Calculated properties

In₃Ga₂N₅ [No. 160] by HSE06 -> calculated maximum gap around the Fermi energy 1.051 eV, calculated highest occupied to lowest unoccupied eigenvalue gap 1.051 eV
rhombohedral KNbO₃ [No. 160] by PBE0 -> calculated maximum gap around the Fermi energy 4.429 eV, calculated highest occupied to lowest unoccupied eigenvalue gap 4.429 eV
GeSe₂ [No. 122], Sc_Ge, site fraction 1/10 by LDA (remark: doubtful: the moment doesn't fit the electron count, so bands are partly filled on this k-mesh) -> calculated maximum gap around the Fermi energy 1.370 eV, calculated highest occupied to lowest unoccupied eigenvalue gap 0.000 eV; vs measured: undoped GeSe2 (amorphous): optical gap = 2.25 eV
alpha-Cu₃V₂O₈ [No. 2], Ta_V, site fraction 1/4 by HISS -> calculated maximum gap around the Fermi energy 3.761 eV, calculated highest occupied to lowest unoccupied eigenvalue gap 3.761 eV, net spin magnetisation per cell 6 μB, largest local magnetic moment (spin contribution) 0.808 μB; vs measured: undoped Cu3V2O8 (P-1): band gap = 2.18 eV (powder, diffuse reflectance)
MgIn₂GeO₆ [No. 146], N_O (site 2 of 2), site fraction 1/24 by PBEsol (remark: doubtful) -> calculated maximum gap around the Fermi energy 1.030 eV
HgB₄O₇ [No. 31] by HSE06 -> calculated maximum gap around the Fermi energy 4.221 eV, calculated highest occupied to lowest unoccupied eigenvalue gap 3.557 eV
Bi₂Sb₂S₃Se₃, isolated sheet by HSE06 -> calculated maximum gap around the Fermi energy 1.554 eV, calculated highest occupied to lowest unoccupied eigenvalue gap 1.554 eV
MgPb₇Se₈ [No. 2], Cuᵢ⁰, 32 atoms/cell by HSE06 -> calculated maximum gap around the Fermi energy 0.900 eV, calculated highest occupied to lowest unoccupied eigenvalue gap 0.000 eV
bandylite (H₄CuBO₄Cl) by PBEsol+U -> calculated maximum gap around the Fermi energy 2.658 eV, calculated highest occupied to lowest unoccupied eigenvalue gap 1.445 eV
β-SiC, Cu_Si, site fraction 1/27 by HSE12s (remark: doubtful: the moment doesn't fit the electron count, so bands are partly filled on this k-mesh) -> calculated maximum gap around the Fermi energy 0.731 eV, calculated highest occupied to lowest unoccupied eigenvalue gap 0.000 eV, net spin magnetisation per cell 1.25 μB, largest local magnetic moment (spin contribution) 0.238 μB; vs measured: undoped SiC (β, sphalerite, F-43m): band gap = 2.3 eV (298 K)
scheelite-type LuPO₄, Ba_Lu, site fraction 1/4 by HISS -> calculated maximum gap around the Fermi energy 4.714 eV, calculated highest occupied to lowest unoccupied eigenvalue gap 2.880 eV, net spin magnetisation per cell 1 μB, largest local magnetic moment (spin contribution) 0.399 μB; vs measured: undoped LuPO4 (I41/amd): band gap = 8.3 eV
CaS₂O₆, Sc_Ca in a sheet, site fraction 1/4 by HISS -> calculated maximum gap around the Fermi energy 5.361 eV, calculated highest occupied to lowest unoccupied eigenvalue gap 2.809 eV, net spin magnetisation per cell 1 μB, largest local magnetic moment (spin contribution) 0.731 μB
CuBC₄N₄ [No. 215], Br_Cu, site fraction 1/4 by DD-RSH-CAM -> calculated maximum gap around the Fermi energy 5.753 eV, calculated highest occupied to lowest unoccupied eigenvalue gap 5.753 eV
Ga₆NP₂As₃ [No. 5], As_P⁰ (site 2 of 2), 36 atoms/cell by HSE06 -> calculated maximum gap around the Fermi energy 1.127 eV, calculated highest occupied to lowest unoccupied eigenvalue gap 1.127 eV
YSc₄AlN₆ [No. 6], Al_Sc⁰ (site 2 of 4), 24 atoms/cell by HISS -> calculated maximum gap around the Fermi energy 2.021 eV, calculated highest occupied to lowest unoccupied eigenvalue gap 2.021 eV
Li₃IrO₄ [No. 2], V_O⁰ (next to 1 Ir and 5 Li), 32 atoms/cell by AM05 (remark: doubtful: the moment doesn't fit the electron count, so bands are partly filled on this k-mesh) -> calculated maximum gap around the Fermi energy 1.240 eV, calculated highest occupied to lowest unoccupied eigenvalue gap 0.000 eV
Ga4Al2BP7 [R3m], Sn substituting for Ga (site 4 of 4), 1 in 16 by r2SCAN -> calculated maximum gap around the Fermi energy 0.907 eV, calculated highest occupied to lowest unoccupied eigenvalue gap 0.000 eV
Cs₂ThBrI₅ [No. 107], Rb_Cs, site fraction 1/8 by HSE06 -> calculated maximum gap around the Fermi energy 4.040 eV, calculated highest occupied to lowest unoccupied eigenvalue gap 4.040 eV
Ga₅AlAs₅Sb [No. 8] by DD-r²SCANH -> calculated maximum gap around the Fermi energy 1.330 eV, calculated highest occupied to lowest unoccupied eigenvalue gap 1.330 eV
bixbyite In₂O₃ by MGGAC -> calculated maximum gap around the Fermi energy 1.964 eV, calculated highest occupied to lowest unoccupied eigenvalue gap 1.964 eV; vs measured: band gap = 2.93 eV (bixbyite)
Mg3Zn5S7Se [P3m1] by HSE06 -> calculated maximum gap around the Fermi energy 2.917 eV, calculated highest occupied to lowest unoccupied eigenvalue gap 2.917 eV
MgCdS₂ [No. 156], V_Mg⁰ (site 2 of 3), 48 atoms/cell by PBEsol -> calculated maximum gap around the Fermi energy 1.774 eV, calculated highest occupied to lowest unoccupied eigenvalue gap 0.000 eV
Te4O9 [R-3], I substituting for Te (6-fold site), 1 in 8 by CAM-B3LYP (remark: doubtful) -> calculated maximum gap around the Fermi energy 3.443 eV
orthorhombic MgGeN₂, Mn_Ge, site fraction 1/8 by HSE06 (remark: doubtful) -> calculated maximum gap around the Fermi energy 1.857 eV; vs measured: MgGeN2 (Pna21): band gap = 4.28 eV (film, optical transmittance)
zircon-type HfSiO₄, Ge_Si, site fraction 1/8 by HSE06 -> calculated maximum gap around the Fermi energy 7.170 eV, calculated highest occupied to lowest unoccupied eigenvalue gap 7.170 eV; vs measured: undoped HfSiO4 (amorphous): band gap = 6.0 eV
BaMgSiS₄ [No. 11], Sᵢ⁰, 28 atoms/cell by r2SCAN -> calculated maximum gap around the Fermi energy 3.211 eV, calculated highest occupied to lowest unoccupied eigenvalue gap 3.211 eV
ZrO2 [P42/nmc], Pt substituting for Zr, 1 in 16 by HSE06 -> calculated maximum gap around the Fermi energy 4.099 eV, calculated highest occupied to lowest unoccupied eigenvalue gap 4.099 eV; vs measured: undoped ZrO2 (tetragonal, P42/nmc): band gap = 5.8 eV
monoclinic Gd2O3 [C2/m], La substituting for Gd (site 2 of 3), 1 in 12 by HSE06 -> calculated maximum gap around the Fermi energy 5.121 eV, calculated highest occupied to lowest unoccupied eigenvalue gap 5.121 eV, net spin magnetisation per cell 77 μB, largest local magnetic moment (spin contribution) 6.860 μB; vs measured: Gd2O3 (C2/m): optical gap = 5.1 eV (roughly, at an unstated temperature, by electron energy-loss spectroscopy, on a thinned polycrystal)
BaMgBiF [No. 129] by HSE06 -> calculated maximum gap around the Fermi energy 1.509 eV, calculated highest occupied to lowest unoccupied eigenvalue gap 1.509 eV; vs measured: band gap = 0.9 eV (LaOAgS-type (1111) tetragonal, powder, diffuse reflectance)
BaSrAg₂Sb₂ [No. 164] by HSE06 -> calculated maximum gap around the Fermi energy 0.496 eV, calculated highest occupied to lowest unoccupied eigenvalue gap 0.496 eV
Sc₂ZnSnN₄ [No. 6] by PBEsol -> calculated maximum gap around the Fermi energy 0.809 eV, calculated highest occupied to lowest unoccupied eigenvalue gap 0.809 eV
Y₂Sc₂GaN₅ [No. 166], V_N⁰ (next to 6 Y), 30 atoms/cell by r²SCAN+rVV10 -> calculated maximum gap around the Fermi energy 0.817 eV, calculated highest occupied to lowest unoccupied eigenvalue gap 0.000 eV